Simulation summary

NbNaSe₃ (R3̄) | DFT (r2SCAN) (remark: without LO-TO splitting) | top zone-centre optical mode: 274 1/cm
Ni₂Rh₃ (C2/m) | HISS | calculated energy gap: 0.0 eV
NiCo₂RuSi₈ (P4/mmm), +3% (001) biaxial strain, out-of-plane dimension fixed | DFT (LDA) | density of states within about 0.4 eV of the Fermi energy: 0.417 states/eV per atom
FeLa₃Ge (P4mm) | N12 | ΔE_f: -0.3 eV per atom
AlIn3Te4 (I422) | PET-OMat-S (machine-learned potential) | ΔE_f: -0.2 eV per atom
HgGeS (P3m1), +2.4% biaxial strain in the (0001) plane | SCAN | calculated energy gap: 0.5 eV
GeSe₂ (germanium(IV) selenide) (Fdd2) | DD-r²SCANH | calculated energy gap: 2.6 eV; vs observed: GeSe2 (amorphous): optical gap 2.2 eV (optical absorption)
InSe (indium(II) selenide) (Pnnm) | DFT (PBEsol) (remark: doubtful: it relaxed to a cell whose proportions differ from the given one's by over 8%; without LO-TO splitting) | top zone-centre optical mode: 223 1/cm; vs observed: InSe (gamma (layered), R3m): highest zone-centre phonon 227 cm⁻¹ (Raman)
GaAl₂YN₄ (Pm) | DFT (PBEsol) | directionally averaged hole effective mass (harmonic mean): 2.284 m0 | G_H: 64.01 GPa | Young's modulus (Voigt–Reuss–Hill average): 169.9 GPa | Poisson's ratio from the Hill-averaged bulk and shear moduli: 0.327 | isotropic aggregate V_P: 7.434 km/s
Gd₂Si₂O₇ (gadolinium disilicate) (C2/m), +1.5% biaxial strain parallel to (100) | rigid-ion Morse (force field) | lowest zone-center optical phonon frequency (negative if imaginary): 91.83 1/cm
TiIr4Al3 (I4/mmm) | DFT (LDA) (remark: doubtful: it includes the strain energy of another functional's geometry) | ΔE_f: -1.0 eV per atom
ordered W₀.₅Mo₀.₅Ru₂Cu (Amm2) | DFT (r2SCAN) | calculated energy gap: 0.0 eV
cubic caesium potassium antimonide, -3% biaxial strain parallel to (001) | DFT (r2SCAN) | atomic volume: 39 Å³ per atom
SrPbWMoO8 (I-4) | hybrid DFT (HSE06) | atomic volume: 15 Å³ per atom
Ru2CuPtO8 (Immm), -1.5% biaxial strain in the (100) plane | PET-OMat-S (machine-learned potential) | lowest zone-center optical phonon frequency (negative if imaginary): 98.50 1/cm
Ni₂PdCo (R3m), +2.4% biaxial strain parallel to (0001) | hybrid DFT (HSE06) | atomic volume: 13 Å³ per atom